rev-vdW-DF2 run on Pb2SnI6 [P3m1, no. 156], biaxial ε∥ = +3%, (0001) plane finished: computed Eg (direct) = 1.891 eV
DFT-PBEsol run on MgCdHF3 [Cmcm, no. 63], biaxial ε∥ = +1%, (001) plane finished: distance from H to its farthest first-shell neighbor = 1.788 Å, lattice strain perpendicular to the (001) planes = -1.059 %
r²SCAN+D3(BJ) run on In4TeSeS2 [P3m1] finished: harmonic average of the effective mass of holes over crystal directions = 0.342 mₑ
DFT-PBE run on MoRu11 [R32, no. 155], uniaxially strained by -0.5% along [1-100] finished: cell volume per atom = 13.9 Å³ per atom
DFT-PBE run on Hf2Zr3NbN6 [P3m1, no. 156], under +3.6% shear between [1-100] and [0001] finished: DOS near EF (about ±0.4 eV) = 0.286 states/eV per atom
PBEsol+D3(BJ) run on As2Te3, ultrathin sheet finished: ionization energy = 4.75 eV
DFT-PBEsol run on TaMoSe4, ultrathin sheet finished: lattice parameter along the a axis = 3.353 Å, unit-cell edge length b = 5.807 Å, mean nearest-neighbour distance = 2.543 Å, distance between the outermost atomic planes = 3.331 Å, shortest Ta–neighbor distance in the first coordination shell = 2.564 Å, distance from Ta to its farthest first-shell neighbor = 2.568 Å
DFT (r2SCAN) run on ReO3 [P6322, no. 182], biaxial ε∥ = +3%, (0001) plane finished: computed energy gap = 0.00 eV [measured: unstrained ReO3 (phase not stated): band gap 0 eV (metallic, no gap)]
HSE06@PBE run on ordered W0.5Mo0.5SSe [Pm, no. 6], biaxial ε∥ = -1.5%, (001) plane finished: computed Eg (direct) = 1.820 eV [measured: W0.5Mo0.5SSe (alloy, P63/mmc): optical gap 1.74 eV (nanostructure, UV-Vis absorbance)]
DFT-PBEsol run on ordered W0.5Mo0.5O3 [Pmm2, no. 25], +3% [100] uniaxial strain, lateral dimensions fixed (remark: doubtful: the gap is so narrow that the bands may be crossed or inverted) finished: computed Eg (direct) = 0.748 eV
GLLB-SC run on high quartz (SiO2), biaxial ε∥ = +2.4%, (10-10) plane (remark: doubtful: the differences between the cells may be largely numerical noise or rounding) finished: electron effective mass m* = 0.56 mₑ [measured: SiO2 (amorphous): electron mass 0.5 m_e (film, tunnelling effective mass, thermally grown thin oxide, Fowler-Nordheim tunnelling)]
PBE+D3(BJ) run on Cd2Sb2Te5 [P-3m1, no. 164] finished: cell volume per atom = 29.3 Å³ per atom
vdW-DF-cx run on VTaNbC3 [P-3m1, no. 164], P-3m1 site ordering, fraction of unlike pairs = 33% (remark: doubtful: it includes the strain energy of another functional's geometry) finished: total-energy difference E − E(ordered P3m1) = -0.892 meV per atom
rev-vdW-DF2 run on GeC11 [P-6m2] finished: theoretical density = 2.736 g/cm^3, mean nearest-neighbour distance = 1.530 Å, lattice parameter along the a axis = 2.649 Å, c-axis length = 20.44 Å, average Ge-site bond length (3 nearest neighbors) = 1.530 Å
MACE-MPA-0+D3(BJ) (machine-learned potential) run on PI3 [R-3, no. 148], uniaxially strained by -1.5% along [1-100] (remark: doubtful: this method may have relaxed the cell to another structure than the given one) finished: cell volume per atom = 32.8 Å³ per atom
PET-OMAD-S (machine-learned potential) run on Ti3GeO8 [Pm, no. 6], uniaxially strained by -2% along [010] finished: elastic strain energy = 2.171 meV per atom, longitudinal stress in uniaxial tension (+) or compression (−) = -1.976 GPa
DFT-PBE run on ordered In0.5Al1.5O3 [Cm, no. 8] finished: Hill shear modulus = 74.59 GPa, isotropic Young's modulus in the Voigt–Reuss–Hill (VRH) scheme = 193.5 GPa, Poisson's ratio (Voigt–Reuss–Hill average) = 0.297, aggregate compressional wave velocity VP = 7.617 km s⁻¹, transverse elastic wave velocity in the polycrystal = 4.094 km s⁻¹
RPBE run on ordered Mg0.5Cd0.25Zn0.25O [R-3m, no. 166] finished: electron effective mass m* = 0.23 mₑ
DFT-PBEsol run on Pb2CGe [Cm, no. 8] finished: cell volume per atom = 23.7 Å³ per atom
DFT-PBE run on YSi2TaO8 [I-4, no. 82] finished: formation energy per atom = -2.90 eV per atom
DFT (LDA) run on MnFeCo6 [P4/mmm, no. 123] finished: DOS near EF (about ±0.2 eV) = 1.471 states/eV per atom, spin polarisation near the Fermi level = 32.23 %, largest local spin magnetic moment μ_spin = 2.002 μB
DFT-PBE run on Ti3NiSi8 [Cmmm], on the lattice of Co3NiSi8 finished: computed energy gap = 0.00 eV
DFT-PBE run on In2AuAlSb4 [P-4m2], on the lattice of In2GaAlSb4 finished: DOS near EF (about ±0.2 eV) = 0.461 states/eV per atom
MACE-MPA-0 (machine-learned potential) run on Li7Mn4IrO12 [C2] finished: bulk modulus K = 108 GPa
DFT-PBE run on Y2GaBN4 [P3m1, no. 156], at a pressure of 3 GPa finished: cell volume per atom = 13.6 Å³ per atom
DFT-PBE run on Ba2LaRuO6 [R-3] finished: computed energy gap = 0.34 eV
DFT-PBEsol run on Ti6GaAs [P-6m2, no. 187], +2% biaxial strain in (0001), no Poisson relaxation (remark: doubtful) finished: elastic strain energy = 9.430 meV per atom
DFT-PBE run on Sb2SeTe2, sheet (remark: doubtful) finished: ionization energy = 5.54 eV
DFT-PBE run on CoAgBi4 [P21/c, no. 14] finished: computed energy gap = 0.00 eV
DFT-PBEsol run on Cd2SSe [P4/mmm], +0.8% uniaxial strain along [001] finished: elastic strain energy = 0.361 meV per atom, longitudinal stress in uniaxial tension (+) or compression (−) = 0.859 GPa
PBE+D3(BJ) run on ordered In0.125Ga0.625Al0.25Te [P3m1, no. 156] finished: cell volume per atom = 30.7 Å³ per atom
DFT-PBEsol run on Mn2NCl [P3m1, no. 156], treated as non-magnetic finished: lattice parameter along the a axis = 3.130 Å, c-axis length = 5.444 Å, theoretical density = 5.727 g/cm^3, mean nearest-neighbour distance = 1.909 Å